DFT results

1. Cs2RuCl6 [Fm-3m]: PET-OMat-S (machine-learned potential) bulk modulus K 10 GPa
2. NaIn2 [I4/mmm]: PW91 bulk modulus K 25 GPa
3. CuO [P63mc]: PET-MAD-S 1.6 (machine-learned potential) bulk modulus K 158 GPa
4. CrTiCN [P4/mmm]: MACE-MPA-0 (machine-learned potential) (remark: not the ground state) bulk modulus K 204 GPa
5. YDyN2 [P4/mmm]: MACE-MPA-0 (machine-learned potential) bulk modulus K 160 GPa
6. WN [P63/mmc]: PBEsol bulk modulus K 393 GPa [measured: WN (P-6m2): bulk modulus 383 GPa]
7. K4HI3 [P4/mmm], constrained to the K4HBr3 lattice: PBEsol bulk modulus K 27 GPa
8. TiSr2GeO6 [Fm-3m]: PBEsol bulk modulus K 186 GPa
9. ordered LuTa0.5Nb0.5O4 [P2]: MACE-MPA-0+D3(BJ) (machine-learned potential) bulk modulus K 153 GPa
10. ordered AgIn0.5Al0.5O2 [P-6m2]: MACE-MPA-0+D3(BJ) (machine-learned potential) bulk modulus K 135 GPa
11. rock-salt InAs: PET-MAD-S 1.6 (machine-learned potential) bulk modulus K 62 GPa [measured: bulk modulus 40.6 GPa (6-coordinate, high-pressure phase)]
12. InBa2SbO6 [P4/mmm]: PBE+D3(BJ) bulk modulus K 119 GPa
13. SiO2 [P6222]: rev-vdW-DF2 bulk modulus K 130 GPa [measured: bulk modulus 54 GPa (high quartz, high-temperature phase)]
14. Fe3CoPt3Ni5 [Pmmm]: EAM (force field) bulk modulus K 177 GPa
15. Ga2HgS4 [P1]: SevenNet-l3i5 (machine-learned potential) bulk modulus K 38 GPa [measured: Ga2HgS4 (I-4): bulk modulus 48.4 GPa (powder, high-pressure XRD in methanol-ethanol)]
16. TiSi [Cmmm]: PBEsol bulk modulus K 144 GPa
17. Zn5S4Se [R3m]: MACE-MPA-0 (machine-learned potential) bulk modulus K 67 GPa
18. TaCu3Se4 [P-43m]: PBE bulk modulus K 33 GPa
19. NbMg2GeO6 [R3]: MACE-MPA-0 (machine-learned potential) bulk modulus K 134 GPa
20. InGaMnCr3 [P4mm]: PET-OMat-S (machine-learned potential) bulk modulus K 131 GPa
21. HgMg5O6 [C2/m]: SevenNet-0 (machine-learned potential) bulk modulus K 150 GPa
22. CuInS2 [P63/mmc]: SevenNet-0 (machine-learned potential) bulk modulus K 54 GPa [measured: CuInS2 (chalcopyrite, I-42d): bulk modulus 71.1 GPa]
23. CrHf3N4 [Pm-3m], constrained to the Hf3TiN4 lattice: r2SCAN bulk modulus K 274 GPa
24. ordered AuIn0.5Al1.5 [Fmm2]: MACE-MPA-0 (machine-learned potential) bulk modulus K 85 GPa
25. Pt2VPdGe2Si2 [Pm]: MACE-MPA-0 (machine-learned potential) bulk modulus K 150 GPa
26. rock-salt HfN: LDA bulk modulus K 310 GPa [measured: bulk modulus 260 GPa]
27. EuSiN2 [P3m1]: PET-OMat-S (machine-learned potential) bulk modulus K 114 GPa
28. Hf4C3N [Pm-3m]: PET-OMAD-S (machine-learned potential) bulk modulus K 240 GPa
29. CdGe2I6 [P-3m1]: rVV10 bulk modulus K 20 GPa
30. NbMoS4 [Cm]: GFN1-xTB (tight binding) (remark: doubtful: it relaxed to a cell whose proportions differ from the given one's by over 8%) bulk modulus K 49 GPa
31. Mo3TiN4 [P2/m]: SevenNet-l3i5 (machine-learned potential) bulk modulus K 308 GPa
32. Ni2MgGe [Fm-3m]: PBEsol bulk modulus K 144 GPa